First-principles data

At the DFT (PBEsol) level, rutile TiO2 (P42/mnm, #136) shows an a of 4.594 Å and a lattice parameter c of 2.940 Å. When TiO2 (P42/mnm) is measured, a = 4.593 Å (rutile).
At the r2SCAN meta-GGA level, Y2AlSi2 (Immm) shows an a of 4.078 Å, a lattice parameter b of 5.698 Å and a lattice parameter c of 8.753 Å. Experiment gives it a = 4.05, b = 5.748, c = 8.663 Å (diffraction, on the paper's own axes).
According to PBE+D3(BJ), Sb substituting for Se (next to 3 Nb) in NbWSe4 (P-6m2) (1 in 16) has an a of 3.310 Å, a lattice parameter c of 13.01 Å, a mean dopant-site bond length (CN = 3) of 2.919 Å and a relative change in mean atomic volume of 0.420 %.
According to DFT (PBE), Al13Os4 (P-1, #2) has an a of 4.237 Å, a lattice parameter b of 7.825 Å and a lattice parameter c of 9.113 Å.
At the DFT (PBEsol) level, GeSi2 (Cm, #8) shows an a of 20.26 Å, a lattice parameter b of 3.902 Å and a lattice parameter c of 6.757 Å.
According to DFT (PBEsol), NaAlSi (P4/nmm, #129) has an a of 4.104 Å, a lattice parameter c of 7.295 Å, a density ρ of 2.110 g/cm3, a mean NN distance of 2.744 Å and a minimum nearest-neighbour distance of 2.560 Å. In experiments on NaAlSi (P4/nmm), a = 4.135, c = 7.379 Å (diffraction).
At the DFT (PBEsol) level, BCT-ZnO shows an a of 5.528 Å, a lattice parameter c of 3.249 Å, a density ρ of 5.445 g/cm3, a mean NN distance of 1.942 Å and a minimum nearest-neighbour distance of 1.942 Å. Experiment gives ZnO (phase not stated) a density of 5.68 g/cm³ (single crystal, hexagonal, class 6mm).
At the DFT (PBE) level, Mg2Cd3ZnTe6 (C222) shows an a of 6.514 Å, a lattice parameter b of 19.55 Å and a lattice parameter c of 6.493 Å.
According to DFT (PBE), Hg substituting for Ga in zinc-blende GaAs (F-43m) (1 in 16) has an a of 5.791 Å, a mean dopant-site bond length (CN = 4) of 2.621 Å and a relative change in mean atomic volume of 1.213 %.
At the DFT (PBEsol) level, Sb substituting for Si (site 1 of 4) in SnSi4C5 (P3m1) (1 in 16) shows an a of 3.201 Å, a lattice parameter c of 13.12 Å, a mean dopant-site bond length (CN = 4) of 2.097 Å and a relative change in mean atomic volume of 2.105 %.
At the r2SCAN+D3(BJ) level, YCl3 (C2/m, #12) shows an a of 6.853 Å, a lattice parameter b of 11.82 Å, a lattice parameter c of 6.334 Å, a density ρ of 2.708 g/cm3, a mean NN distance of 2.640 Å and a conventional unit-cell parameter β of 111.0 degrees. Experiment gives it a = 6.92, b = 11.94, c = 6.44 Å (diffraction, on the paper's own axes) and a density of 2.61 g/cm³ (monoclinic, 298 K, X-ray density).
At the DFT (PBE) level, ordered Ge0.25Si0.75 (P2/m, #10) shows an a of 6.435 Å, a lattice parameter b of 3.896 Å, a lattice parameter c of 6.744 Å, a density ρ of 3.081 g/cm3, a mean NN distance of 2.375 Å and a conventional unit-cell parameter β of 90.00 degrees.
According to r2SCAN meta-GGA, Ga substituting for Ge in IrPdGe (P4/nmm) (1 in 8) has an a of 3.899 Å, a lattice parameter c of 6.231 Å, a mean dopant-site bond length (CN = 5) of 2.504 Å and a relative change in mean atomic volume of 0.002 %.
According to DFT (PBEsol), Al2B3N5 (C2, #5) has an a of 8.589 Å, a lattice parameter b of 3.963 Å and a lattice parameter c of 6.076 Å.
According to DFT (PBEsol), ZnGeN2 (P21/c, #14) has an a of 5.478 Å, a lattice parameter b of 6.374 Å, a lattice parameter c of 5.471 Å, a density ρ of 5.774 g/cm3, a mean NN distance of 1.890 Å and a conventional unit-cell parameter β of 91.16 degrees.
At the DFT (PBE) level, Hf2TiN3 (P2/m, #10) shows an a of 5.463 Å, a lattice parameter b of 3.156 Å and a lattice parameter c of 7.707 Å.